* ZnSc₂GeN₄ [#82], on the lattice of ZnSc2SnN4: PET-MAD-S 1.6 (machine-learned potential) (remark: without LO-TO splitting) highest phonon wavenumber at q = 0 (without LO–TO splitting) 621 cm-1
* TiPt₂Se₆ [#164], at 8 GPa: r²SCAN+D3(BJ) (remark: without LO-TO splitting) highest phonon wavenumber at q = 0 (without LO–TO splitting) 322 cm-1
* Y₃LiAl₂ [#123]: r2SCAN (remark: without LO-TO splitting) highest phonon wavenumber at q = 0 (without LO–TO splitting) 306 cm-1
* Mg₃Zn₄Se₇ [#160]: PBEsol (remark: without LO-TO splitting) highest phonon wavenumber at q = 0 (without LO–TO splitting) 334 cm-1
* Ca₂AlAsO₆ [#225]: MACE-MPA-0 (machine-learned potential) (remark: without LO-TO splitting) highest phonon wavenumber at q = 0 (without LO–TO splitting) 821 cm-1
* TiZr₂S₂Se₄ [#12], +2.25% biaxial strain in the (010) plane, other dimensions held: GFN1-xTB (tight binding) (remark: doubtful: it relaxed to a cell whose proportions differ from the given one's by over 8%; without LO-TO splitting) highest phonon wavenumber at q = 0 (without LO–TO splitting) 282 cm-1
* VPtGa₂ [#123]: PBEsol (remark: without LO-TO splitting) highest phonon wavenumber at q = 0 (without LO–TO splitting) 268 cm-1
* ZrVGa [#129]: PBEsol (remark: without LO-TO splitting) highest phonon wavenumber at q = 0 (without LO–TO splitting) 273 cm-1
* TaMo₈ [#139], at 3 GPa: r2SCAN (remark: without LO-TO splitting) highest phonon wavenumber at q = 0 (without LO–TO splitting) 284 cm-1
* ScPtPdIn [#216], -1.2% biaxial strain in the (111) plane: HSE06 (remark: without LO-TO splitting) highest phonon wavenumber at q = 0 (without LO–TO splitting) 228 cm-1
* Au₅Cu [#123]: PET-OMAD-S (machine-learned potential) (remark: without LO-TO splitting) highest phonon wavenumber at q = 0 (without LO–TO splitting) 196 cm-1
* CsCl-type RuAl, +1.5% shear strain between [001] and [110]: r2SCAN (remark: without LO-TO splitting) highest phonon wavenumber at q = 0 (without LO–TO splitting) 334 cm-1
* CdZnOS [#129]: HSE06 (remark: without LO-TO splitting) highest phonon wavenumber at q = 0 (without LO–TO splitting) 601 cm-1
* ordered AlP₀.₆Sb₀.₄ [#160]: PET-OMAD-S (machine-learned potential) (remark: without LO-TO splitting) highest phonon wavenumber at q = 0 (without LO–TO splitting) 421 cm-1
* HfIn₂Sn [#119]: HSE06 (remark: without LO-TO splitting) highest phonon wavenumber at q = 0 (without LO–TO splitting) 149 cm-1
* RuPt₂Al₄ [#166], +2% uniaxial strain along [0001], other dimensions held: r2SCAN (remark: without LO-TO splitting) highest phonon wavenumber at q = 0 (without LO–TO splitting) 338 cm-1
* rutile SnO2 [P42/mnm]: PET-OMat-S (machine-learned potential) (remark: without LO-TO splitting) highest phonon wavenumber at q = 0 (without LO–TO splitting) 704 cm-1 [experimental value: highest zone-centre phonon = 773 cm⁻¹ (rutile (cassiterite), Raman)]
* Sr₂Cr₃As₂O₂ [#119]: PBEsol (remark: without LO-TO splitting) highest phonon wavenumber at q = 0 (without LO–TO splitting) 501 cm-1
* Hf2GeN [P63/mmc], +1.2% biaxial strain in the (0001) plane: HSE06 (remark: without LO-TO splitting) highest phonon wavenumber at q = 0 (without LO–TO splitting) 527 cm-1
* Mg3Au2Ag [P4/mmm]: SevenNet-l3i5 (machine-learned potential) (remark: without LO-TO splitting) highest phonon wavenumber at q = 0 (without LO–TO splitting) 235 cm-1
* ordered CdS₀.₆₂₅Te₀.₃₇₅ [#156]: PBEsol (remark: without LO-TO splitting) highest phonon wavenumber at q = 0 (without LO–TO splitting) 286 cm-1
* KNaRb₂Se₂ [#99]: SevenNet-l3i5 (machine-learned potential) (remark: without LO-TO splitting) highest phonon wavenumber at q = 0 (without LO–TO splitting) 178 cm-1
* Cu₆SnSb [#225]: PBEsol (remark: without LO-TO splitting) highest phonon wavenumber at q = 0 (without LO–TO splitting) 215 cm-1
* Ra₂LaSbO₆ [#148]: SOGGA (remark: without LO-TO splitting) highest phonon wavenumber at q = 0 (without LO–TO splitting) 716 cm-1